Calculated properties

- dipalladium silicide in Fm-3m, no. 225, +1.5% (001) biaxial strain: r2SCAN meta-GGA cell volume per atom 15 Å³/atom [lab value: unstrained Pd2Si (P-62m): volume 13.94 Å³/atom (diffraction)]
- TiNb2N3 in C2/m, no. 12, -3.6% (001) biaxial strain: r2SCAN+D3(BJ) DOS near EF (about ±0.4 eV) 0.416 states/eV per atom
- Mg2SnGeO6 in R3, no. 146: rigid-ion Morse (force field) cell volume per atom 11 Å³/atom
- SbBN2 in C2/m, no. 12, +2.4% (100) biaxial strain: DFT-LDA calculated electronic band gap 0.2 eV
- rock salt calcium monoselenide in Fm-3m, no. 225, under uniaxial strain of +0.75% in the [110] direction: PET-OMat-S+D3(BJ) (machine-learned potential) strain energy Es 0.333 meV atom⁻¹, axial stress under uniaxial loading (tensile positive) 0.569 GPa
- BaCaTi2O6 in I-42m, no. 121: PBE+U (remark: without LO-TO splitting) highest Γ-point phonon frequency 755 1/cm
- GaAl3Sb4 in R3m, -0.75% biaxial strain in the (0001) plane: DFT (PBE) a 4.372 angstrom, lattice parameter c 43.28 angstrom, D_calc 4.433 g/cm^3, average nearest-neighbour interatomic distance 2.684 angstrom, shortest Ga–neighbor distance in the first coordination shell 2.683 angstrom, distance from gallium to the furthest atom in its first coordination sphere 2.689 angstrom
- SbAlNP in P3m1, on the lattice of GaAlNP: PET-OMat-S (machine-learned potential) lowest optical phonon frequency at Γ (imaginary shown as negative) 89.46 1/cm
- Co3Au3Sn2 in Amm2, -2% uniaxial strain along [100]: DFT (PBEsol) net magnetic moment μ 0.5 μB per atom
- Li2TaNbO6 in R3, no. 146, P = 8 GPa: DFT-LDA ε∞ (isotropic average) 5.432, n_avg (long-wavelength limit, mean over directions) 2.331, birefringence n∥ − n⊥ relative to the optic axis 0.012
- Sn4As3 in R-3m, no. 166, under uniaxial strain of +3.6% in the [1-100] direction: optB88-vdW strain energy Es 7.566 meV atom⁻¹, axial stress under uniaxial loading (tensile positive) 2.275 GPa
- Ta2IrCo5 in Amm2, no. 38, -2.4% (010) biaxial strain: MACE-MPA-0 (machine-learned potential) cell volume per atom 12 Å³/atom